1. Cd2Cu (space group I4/mmm): TM DOS within ~0.2 eV of EF 0.228 states/eV per atom, average vF 13.95 10⁵ m/s
2. RuIr3 (space group Cmmm): PBEsol DOS within ~0.2 eV of EF 0.883 states/eV per atom, average vF 6.613 10⁵ m/s, Drude ħω_p (rms average over x, y and z) 9.926 eV, ρ0λ averaged over transport directions 3.944 10⁻¹⁶ Ω m², total-energy difference E − E_I4/mmm 7.07 meV per atom
3. Y2O2IBr (space group C2/m): r2SCAN+D3(BJ) CBM effective mass 1.09 m0
4. Sc2V2O7 (space group C2/m): HISS net spin moment 0.18 Bohr magnetons per atom
5. Mo4Cr (space group I4/m): PBEsol atomic volume 14.6 Å³/atom
6. CaAl2Te4 (space group P4/nbm), (001) plane strained biaxially by -1%: ωB97X computed min. direct gap 6.289 eV
7. Sc3In3Ga2N8 (space group P2/m), (010) in-plane biaxial strain of +2.4%, no out-of-plane cell relaxation: PBEsol (remark: without LO-TO splitting) highest phonon wavenumber at q = 0 (without LO–TO splitting) 587 cm^-1
8. CaClI (space group P3m1): HSE06 computed bandgap 5.00 eV
9. CoMo3 (space group Immm), +1% [001] uniaxial strain: LDA net spin moment 0.29 Bohr magnetons per atom
10. perovskite LaInO3, -2.25% [100] uniaxial strain: PBEsol (remark: without LO-TO splitting) highest phonon wavenumber at q = 0 (without LO–TO splitting) 604 cm^-1
11. Au3In (space group Pm-3m): PBEsol frequency of the lowest Γ-point optical mode (negative values denote imaginary frequencies) 54.78 cm^-1, total EPC strength λ 0.606, conduction-electron mean free path at 300 K 7.202 nm
12. CdHgZnS3 (space group Imm2): PBEsol (remark: without LO-TO splitting) highest phonon wavenumber at q = 0 (without LO–TO splitting) 296 cm^-1
13. rhombohedral LaAlO3: PBEsol ε(0) 27.0 [lab value: static permittivity 24 (pseudocubic)]
14. Hg2STe (space group P-4m2), +3% biaxial strain in the (001) plane: PBEsol+D3(BJ) atomic volume 29.1 Å³/atom
15. Cs2KRhCl6 (space group Fm-3m): PBEsol (remark: without LO-TO splitting) highest phonon wavenumber at q = 0 (without LO–TO splitting) 328 cm^-1
16. Cs2CaCl2I2 (space group I4/mmm): PET-OMat-S (machine-learned potential) atomic volume 42.7 Å³/atom
17. hexagonal close-packed Al, strained +3.6% in shear between [1-100] and [0001]: HSE06 computed bandgap 0.00 eV [lab value: unstrained Al (phase not stated): band gap 0 eV (a metal, no gap)]
18. Sc2Cu3Ga (space group R-3m): PBEsol frequency of the lowest Γ-point optical mode (negative values denote imaginary frequencies) 110.1 cm^-1
19. Ga3AlSb3As (space group Cm): r2SCAN hole effective mass (harmonic mean over directions) 0.114 m0, Γ-point frequency of the computational cell's topmost phonon branch 333.7 cm^-1
20. Sc2Te (space group P4/nmm): AM05 (remark: without LO-TO splitting) highest phonon wavenumber at q = 0 (without LO–TO splitting) 226 cm^-1
21. Ti2Ni3 (space group C2/m): r2SCAN DOS within ~0.2 eV of EF 0.862 states/eV per atom
22. HgO (space group P3221), (11-20) plane strained biaxially by +3%: HSE06+D3(BJ) atomic volume 17.0 Å³/atom [lab value: unstrained HgO (Imm2): volume 16.13 Å³/atom (diffraction)]
23. MgZnSe2 (space group P-4m2), (001) plane strained biaxially by +2.25%: WC strain energy 4.131 meV per atom, ⟨σ∥⟩ (tension positive) 1.155 GPa
24. Sn3NO4F3 (space group R3), under 10 GPa pressure: PET-OMAD-S (machine-learned potential) (remark: without LO-TO splitting) highest phonon wavenumber at q = 0 (without LO–TO splitting) 1320 cm^-1
25. Zr2VMoGa2 (space group P-4m2): HSE06 DOS within ~0.2 eV of EF 0.492 states/eV per atom, Hill shear modulus 60.65 GPa, aggregate Young's modulus Y (VRH) 161.1 GPa, elastic modulus C11 194.0 GPa, elastic modulus C12 180.5 GPa, elastic modulus C13 88.93 GPa
26. In3S2 (space group R-3m): HSE06 (remark: without LO-TO splitting) highest phonon wavenumber at q = 0 (without LO–TO splitting) 247 cm^-1
27. Ca4SnN4 (space group P-1): HSE06 computed bandgap 2.21 eV
28. Cu2NiIn (space group P4/mmm): HSE06 computed bandgap 0.00 eV
29. CsTaOBr3Cl (space group P1): PBEsol compression modulus 13 GPa
30. Y2InTaO7 (space group Ama2): PBEsol compression modulus 147 GPa
31. La2Si2Te (space group R-3m): HSE06 computed bandgap 0.00 eV
32. RbAlPH (space group P63mc): PBEsol atomic volume 21.3 Å³/atom